{"compound": "monoclinic Tl2ZrO3(100) surface", "space_group": "P2_1/m", "method": "band alignment in G0W0 (on r2SCAN's bands)", "remark": "about 0.3 eV more on a face of like energy", "G₀W₀ ionisation potential (IP) [eV]": 5.74, "electron affinity from one-shot GW [eV]": 3.21, "G0W0 valence band offset (hole barrier) from GaAs at the most stable surface [eV]": 0.00, "minimum carrier injection barrier from GaAs in G0W0 [eV]": 0.00}
{"compound": "post-perovskite MgGeO3(001) surface", "system": "atoms: as cut", "method": "band alignment in G0W0 (on r2SCAN's bands)", "remark": "from the mean of two faces 2.4 eV apart", "G₀W₀ ionisation potential (IP) [eV]": 7.34, "electron affinity from one-shot GW [eV]": 1.69}
{"compound": "CdGaAsS", "space_group": "R3m", "system": "(11-20) surface", "method": "band alignment in G0W0 (on r2SCAN's bands)", "G₀W₀ ionisation potential (IP) [eV]": 6.14, "electron affinity χ of the lowest-energy surface from G_0W_0 [eV]": 4.49}
{"compound": "monoclinic HoCrO4Br(001) surface", "space_group": "C2/m", "method": "band alignment in G0W0 (on r2SCAN's bands)", "remark": "4f levels left out", "G₀W₀ ionisation potential (IP) [eV]": 7.88}
{"compound": "tetragonal MgIn2O4(001) surface", "space_group": "P4_122", "system": "atoms: as cut, against: water", "method": "band alignment in G0W0 (on r2SCAN's bands)", "G₀W₀ ionisation potential (IP) [eV]": 7.10, "electron affinity from one-shot GW [eV]": 3.46, "G0W0 driving force for photocatalytic hydrogen evolution at pH 7 [eV]": 0.56, "O₂/H₂O redox energy at pH 7 relative to the G0W0 quasiparticle VBM [eV]": 1.85, "lower of the HER and OER driving forces at pH 7 (G0W0) [eV]": 0.56}
{"compound": "icosahedral boron arsenide (B6As)", "system": "(10-11) surface plane", "method": "band alignment in G0W0 (on r2SCAN's bands)", "remark": "about 0.5 eV less on a face of like energy", "G₀W₀ ionisation potential (IP) [eV]": 7.49, "electron affinity χ of the lowest-energy surface from G_0W_0 [eV]": 3.92}
{"compound": "monoclinic MgZn2Te3(010) surface", "space_group": "Cc", "method": "band alignment in G0W0 (on r2SCAN's bands)", "G₀W₀ ionisation potential (IP) [eV]": 6.56, "electron affinity from one-shot GW [eV]": 3.64, "G0W0 valence band offset (hole barrier) from CdTe at the most stable surface [eV]": 0.27, "minimum carrier injection barrier from CdTe in G0W0 [eV]": 0.27, "conduction-band discontinuity ΔE_C with respect to CdTe (one-shot GW, lowest-energy surface) [eV]": 0.85}
{"compound": "trigonal Ag2PbSe2(10-11) surface", "space_group": "P-3m1", "method": "band alignment in G0W0 (on r2SCAN's bands)", "G₀W₀ ionisation potential (IP) [eV]": 5.54, "electron affinity χ of the lowest-energy surface from G_0W_0 [eV]": 4.65}
{"compound": "Rb2SiF6", "space_group": "Fm-3m", "system": "(111) surface", "method": "band alignment in G0W0 (on r2SCAN's bands)", "G₀W₀ ionisation potential (IP) [eV]": 11.29, "electron affinity χ of the lowest-energy surface from G_0W_0 [eV]": -1.42}
{"compound": "SrNb2O6", "space_group": "Fm-3m", "system": "(311) surface", "method": "band alignment in G0W0 (on r2SCAN's bands)", "remark": "the crystal distorts in a learned potential", "G₀W₀ ionisation potential (IP) [eV]": 7.66, "electron affinity χ of the lowest-energy surface from G_0W_0 [eV]": 4.74}
{"compound": "wurtzite GaN", "space_group": "P63mc", "system": "(10-10) surface", "method": "band alignment in G0W0 (on r2SCAN's bands)", "G₀W₀ ionisation potential (IP) [eV]": 7.01, "electron affinity from one-shot GW [eV]": 3.50, "G0W0 valence band offset (hole barrier) from CdTe at the most stable surface [eV]": 0.72, "minimum carrier injection barrier from CdTe in G0W0 [eV]": 0.72, "conduction-band discontinuity ΔE_C with respect to CdTe (one-shot GW, lowest-energy surface) [eV]": 0.99, "observed": "electron affinity 4.06 eV ((10-10) face, scanning tunnelling spectroscopy in vacuum); GaN (P63mc): ionisation energy 7.5 eV (p-type; sum of electron affinity and band gap)"}
{"compound": "tetragonal CdZn3S4(110) surface", "space_group": "I-42m", "system": "against: water", "method": "band alignment in G0W0 (on r2SCAN's bands)", "G₀W₀ ionisation potential (IP) [eV]": 7.32, "electron affinity from one-shot GW [eV]": 4.02, "G0W0 driving force for photocatalytic hydrogen evolution at pH 7 [eV]": 0.01, "O₂/H₂O redox energy at pH 7 relative to the G0W0 quasiparticle VBM [eV]": 2.07, "lesser of the water reduction and oxidation margins at pH 7 from G_0W_0 band edges of the most stable face [eV]": 0.01}
{"compound": "triclinic ZnSb4(NH3)6S7(001) surface", "space_group": "P-1", "method": "band alignment in G0W0 (on r2SCAN's bands)", "remark": "from the mean of two faces 0.8 eV apart", "G₀W₀ ionisation potential (IP) [eV]": 6.26, "electron affinity from one-shot GW [eV]": 3.33}
{"compound": "orthorhombic Al4CO4(010) surface", "space_group": "Cmc2_1", "method": "band alignment in G0W0 (on r2SCAN's bands)", "G₀W₀ ionisation potential (IP) [eV]": 9.05, "electron affinity χ of the lowest-energy surface from G_0W_0 [eV]": 2.78}
{"compound": "tetragonal PbZrO4(001) surface", "space_group": "I4_1/a", "method": "band alignment in G0W0 (on r2SCAN's bands)", "remark": "about 0.8 eV less on a face of like energy", "G₀W₀ ionisation potential (IP) [eV]": 8.27, "electron affinity χ of the lowest-energy surface from G_0W_0 [eV]": 5.21}
{"compound": "orthorhombic Na2AgSb(100) surface", "space_group": "Cmcm", "method": "band alignment in G0W0 (on r2SCAN's bands)", "remark": "about 0.6 eV more on a face of like energy", "G₀W₀ ionisation potential (IP) [eV]": 3.41, "electron affinity from one-shot GW [eV]": 2.18, "G0W0 valence band offset (hole barrier) from InP at the most stable surface [eV]": -2.57, "minimum carrier injection barrier from InP in G0W0 [eV]": -2.57}
{"compound": "TiSn2O6", "space_group": "P42/mnm", "system": "(110) surface", "method": "G0W0 from r2SCAN, with the vacuum from r2SCAN", "G₀W₀ ionisation potential (IP) [eV]": 8.91, "electron affinity from one-shot GW [eV]": 4.97}
{"compound": "orthorhombic K2AsP2(011) surface", "space_group": "Fddd", "system": "against: InP", "method": "band alignment in G0W0 (on r2SCAN's bands)", "G₀W₀ ionisation potential (IP) [eV]": 4.03, "electron affinity from one-shot GW [eV]": 1.96, "conduction-band discontinuity ΔE_C with respect to InP (one-shot GW, lowest-energy surface) [eV]": 2.58, "G0W0 valence band offset (hole barrier) from InP at the most stable surface [eV]": -1.95, "minimum carrier injection barrier from InP in G0W0 [eV]": -1.95}
{"compound": "orthorhombic ZnAlON(010) surface", "space_group": "Pmc2_1", "method": "band alignment in G0W0 (on r2SCAN's bands)", "G₀W₀ ionisation potential (IP) [eV]": 7.53, "electron affinity χ of the lowest-energy surface from G_0W_0 [eV]": 3.45}
{"compound": "w-AlN(10-10) surface", "method": "band alignment in G0W0 (on r2SCAN's bands)", "G₀W₀ ionisation potential (IP) [eV]": 7.52, "electron affinity χ of the lowest-energy surface from G_0W_0 [eV]": 1.11, "observed": "AlN (P63mc): ionisation energy 9.5 eV (air-exposed epitaxial film, unchanged after sputter and anneal, synchrotron ARUPS), electron affinity 1.9 eV"}
{"compound": "tetragonal Cd2GeSiAs4(110) surface", "space_group": "I-4", "method": "band alignment in G0W0 (on r2SCAN's bands)", "G₀W₀ ionisation potential (IP) [eV]": 5.66, "electron affinity χ of the lowest-energy surface from G_0W_0 [eV]": 4.64}
{"compound": "trigonal BiScTeO6(11-20) surface", "space_group": "P-31c", "system": "against: Si", "method": "band alignment in G0W0 (on r2SCAN's bands)", "G₀W₀ ionisation potential (IP) [eV]": 7.79, "electron affinity from one-shot GW [eV]": 3.70, "electron injection barrier from Si (G0W0) [eV]": 0.91, "G₀W₀ barrier height Φ_h for holes coming from the silicon valence band [eV]": 1.86, "minimum band offset relative to Si (G0W0) [eV]": 0.91}
{"compound": "hexagonal La2O3", "space_group": "P-3m1", "system": "(01-11) surface", "method": "G0W0 from r2SCAN, with the vacuum from r2SCAN", "G₀W₀ ionisation potential (IP) [eV]": 6.22, "electron affinity from one-shot GW [eV]": 0.47, "observed": "La2O3 (P-3m1): electron affinity 1.9 eV"}
{"compound": "tetragonal Sr3Ga2O6(001) surface", "space_group": "I4/mmm", "method": "G0W0 from r2SCAN, with the vacuum from r2SCAN", "G₀W₀ ionisation potential (IP) [eV]": 5.62, "electron affinity from one-shot GW [eV]": 2.21}
{"compound": "BiVO4", "space_group": "Pbcn", "system": "(010) surface", "method": "band alignment in G0W0 (on r2SCAN's bands)", "G₀W₀ ionisation potential (IP) [eV]": 8.35, "electron affinity χ of the lowest-energy surface from G_0W_0 [eV]": 4.41}
{"compound": "La6WO12", "space_group": "R-3", "system": "(0001) surface", "method": "band alignment in G0W0 (on r2SCAN's bands)", "G₀W₀ ionisation potential (IP) [eV]": 6.77, "electron affinity from one-shot GW [eV]": 1.76, "G0W0 driving force for photocatalytic hydrogen evolution at pH 7 [eV]": 2.26, "O₂/H₂O redox energy at pH 7 relative to the G0W0 quasiparticle VBM [eV]": 1.52, "lesser of the water reduction and oxidation margins at pH 7 from G_0W_0 band edges of the most stable face [eV]": 1.52}
{"compound": "tetragonal Ra3SrTi4O12(310) surface", "space_group": "I4mm", "method": "band alignment in G0W0 (on r2SCAN's bands)", "remark": "the crystal distorts in a learned potential", "G₀W₀ ionisation potential (IP) [eV]": 6.41, "electron affinity from one-shot GW [eV]": 2.83}
{"compound": "hexagonal ScAlCO(11-20) surface", "space_group": "P6_3mc", "method": "band alignment in G0W0 (on r2SCAN's bands)", "G₀W₀ ionisation potential (IP) [eV]": 4.98, "electron affinity from one-shot GW [eV]": 2.42}
{"compound": "LiGe3AsTe5", "space_group": "R3m", "system": "(21-310) surface, atoms: as cut", "method": "band alignment in G0W0 (on r2SCAN's bands)", "G₀W₀ ionisation potential (IP) [eV]": 5.30, "electron affinity from one-shot GW [eV]": 4.45}
{"compound": "tetragonal Y3Si6N11(110) surface", "space_group": "P4bm", "method": "band alignment in G0W0 (on r2SCAN's bands)", "remark": "a learned potential puts a cut that couldn't be used 0.46 J/m² lower", "G₀W₀ ionisation potential (IP) [eV]": 4.96, "electron affinity from one-shot GW [eV]": 0.16}
{"compound": "monoclinic GePN3(100) surface", "space_group": "P2_1", "system": "atoms: as cut", "method": "band alignment in G0W0 (on r2SCAN's bands)", "G₀W₀ ionisation potential (IP) [eV]": 7.39, "electron affinity from one-shot GW [eV]": 1.34}
{"compound": "monoclinic Sc2Zr3O9(110) surface", "space_group": "C2/m", "method": "band alignment in G0W0 (on r2SCAN's bands)", "remark": "the crystal distorts in a learned potential", "G₀W₀ ionisation potential (IP) [eV]": 7.27, "electron affinity from one-shot GW [eV]": 3.19, "G0W0 valence band offset (hole barrier) from rutile TiO2 [eV]": -0.91, "G0W0 quasiparticle barrier height min(Φ_e, Φ_h) from TiO2 (rutile) [eV]": -0.91, "electron barrier height Φ_e from rutile-phase TiO2 for the most stable surface in G0W0 [eV]": 1.59}